Calculated properties

With SevenNet-0 (machine-learned potential), we obtain for MgZrPtAg (space group F-43m) (remark: without LO-TO splitting) a top zone-centre optical mode of 239 cm⁻¹.
Calculations on rhombohedral AlBN2 (space group R3m) (at 6 GPa) with PBEsol yield a lowest zone-centre optic mode frequency (negative when imaginary) of 299.9 cm⁻¹, an isotropic average of the lattice thermal conductivity tensor at 300 K of 48.38 W/m-K, a lattice thermal conductivity κ⊥ (normal to c) at 300 K of 45.46 W/m-K and a κl,avg (300 K, no isotope scattering) of 49.17 W/m-K.
With HSE06, we obtain for Cs2Au2Zn2TeSe3 (space group Cm) a Γ-point frequency of the computational cell's topmost phonon branch of 226.7 cm⁻¹ and a CsAuZnSe2–CsAuZnTe2 mixing energy (Cmme endmembers as reference) of 3.522 meV/atom.
Calculations on orthorhombic Ti2VAlN2 (space group Imm2) with PBEsol yield an enthalpy of formation of -1.05 eV/atom.
Calculations on tetragonal AgCu5 (space group P4/mmm) with EAM (force field) yield a lowest zone-centre optic mode frequency (negative when imaginary) of 67.29 cm⁻¹.
With PBEsol, we obtain for Zr8Si3Ge (space group P422) (remark: without LO-TO splitting) a top zone-centre optical mode of 335 cm⁻¹.
With EV93, we obtain for orthorhombic ZrF4 (zirconium tetrafluoride) (space group Fdd2) an average electronic part of the relative permittivity of 2.289 and a static refractive index n(0) averaged over directions of 1.513. Experiment gives ZrF4 (monoclinic, C2/c) a refractive index of 1.59 (at 589 nm, single value).
Calculations on tetragonal SrAg2Se2 (space group I4/mmm) with PET-OMat-S (machine-learned potential) yield a lowest zone-centre optic mode frequency (negative when imaginary) of 43.33 cm⁻¹.
Calculations on monoclinic MgNb2O6 (magnesium niobate) (space group P21/c) with r2SCAN yield a lowest zone-centre optic mode frequency (negative when imaginary) of 76.63 cm⁻¹, an average electronic part of the relative permittivity of 4.698 and a static refractive index n(0) averaged over directions of 2.167.
With PET-MAD-S 1.6 (machine-learned potential), we obtain for triclinic YAlIn2F8 (space group P-1) a θD from the mean sound velocity of 271.1 K.
Calculations on trigonal HfZrNbTe6 (space group P3m1) ((0001)-plane biaxial strain: -1.6%) with HSE06 yield a D(E) averaged from about 0.2 eV below to about 0.2 eV above EF of 0.364 states/eV per atom.
Calculations on orthorhombic Ca2MnO3 (space group Immm) with PBEsol+SOC yield a D(E) averaged from about 0.2 eV below to about 0.2 eV above EF of 0.165 states/eV per atom, a largest on-site spin moment of 3.017 μB and a magnitude of the largest atomic orbital magnetic moment of 0.027 μB.
Calculations on orthorhombic Li3TaSe2Te2 (space group Cmm2) (under uniaxial strain of +1.5% in the [010] direction) with r2SCAN (remark: without LO-TO splitting) yield a top zone-centre optical mode of 377 cm⁻¹.
Calculations on rhombohedral TaNbCuAl3 (space group R3m) with PET-MAD-S 1.6 (machine-learned potential) yield a volume of 14.9 Å³/atom.
With HSE06, we obtain for monoclinic RbNaMgO2 (space group C2/c) a calculated Eg of 4.22 eV.
With optB86b-vdW, we obtain for Pb3SnS4 (space group Amm2) (+1.6% biaxial strain in the (001) plane) a strain energy of 5.175 meV/atom and a mean biaxial stress (tension positive) of 2.034 GPa.
Calculations on rhombohedral CsK2Ag3Sb2 (space group R-3m) (lattice fixed to that of RbK2Ag3Sb2) with DD-RSH-CAM yield a calculated Eg of 1.79 eV.
With M06-SX, we obtain for trigonal IrAl3 (space group P-3m1) (remark: doubtful) an average band velocity magnitude at EF of 7.543 10⁵ m/s.
With HSE06, we obtain for rhombohedral K5AuSb2 (space group R-3m) a volume of 37.3 Å³/atom.
With EAM (force field), we obtain for TaPt (space group P4/mmm) (remark: doubtful: it relaxed to a cell whose proportions differ from the given one's by over 8%) a lowest zone-centre optic mode frequency (negative when imaginary) of 70.26 cm⁻¹.
Calculations on trigonal GeSi2C3 (space group P3m1) with HSE06 yield a calculated Eg of 2.43 eV.
Calculations on tetragonal Na2AgNbO4 (space group I-42m) with GAM yield a bulk modulus K of 48 GPa.
Calculations on orthorhombic SiC (silicon carbide) (space group Cmmm) with rev-vdW-DF2 yield a lowest zone-centre optic mode frequency (negative when imaginary) of 244.3 cm⁻¹.
Calculations on rhombohedral ZnSnP2 (zinc tin phosphide) (space group R3m) with PET-MAD-S 1.6 (machine-learned potential) yield a volume of 22.7 Å³/atom.
With r2SCAN, we obtain for MnPtBr6 (space group R-3) a magnetic moment per atom of 0.00 μ_B/atom.
Calculations on hexagonal Mo2BSi (space group P63/mmc) (lattice fixed to that of Mo2BGe) with SG4 yield a D(E) averaged from about 0.2 eV below to about 0.2 eV above EF of 0.518 states/eV per atom.
With TASK, we obtain for Ca4SeTe3 (space group Cmmm) (remark: doubtful) an electron effective mass of 0.38 m_e.
Calculations on ZrNbGaC (space group P63mc) with r2SCAN yield a phonon-limited basal-plane resistivity at 300 K of 25.84 micro-ohm cm, a phonon-induced electrical resistivity in the c direction at 300 K of 24.06 micro-ohm cm, an electron-phonon coupling constant λ of 0.281 and an electron mean free path at 300 K of 8.926 nm.
With PET-OMat-S (machine-learned potential), we obtain for Hg4SSe2Te (space group R3m) a volume of 31.3 Å³/atom.
Calculations on monoclinic AlAsO4 (aluminum arsenate) (space group P21) (lattice fixed to that of AlPO4) with HSE06 (remark: without LO-TO splitting) yield a top zone-centre optical mode of 1132 cm⁻¹.
With PBEsol, we obtain for beta-Sn (space group I41/amd) (-1.2% uniaxial strain along [100]) a lowest zone-centre optic mode frequency (negative when imaginary) of 42.62 cm⁻¹, an electron-phonon coupling constant λ of 0.776 and an electron mean free path at 300 K of 9.061 nm. When unstrained Sn (I41/amd) is measured, the electron–phonon coupling constant is 0.72 (inversion of superconducting tunnelling spectra).
With rVV10, we obtain for HfNb2C2 (space group R-3m) a calculated Eg of 0.00 eV.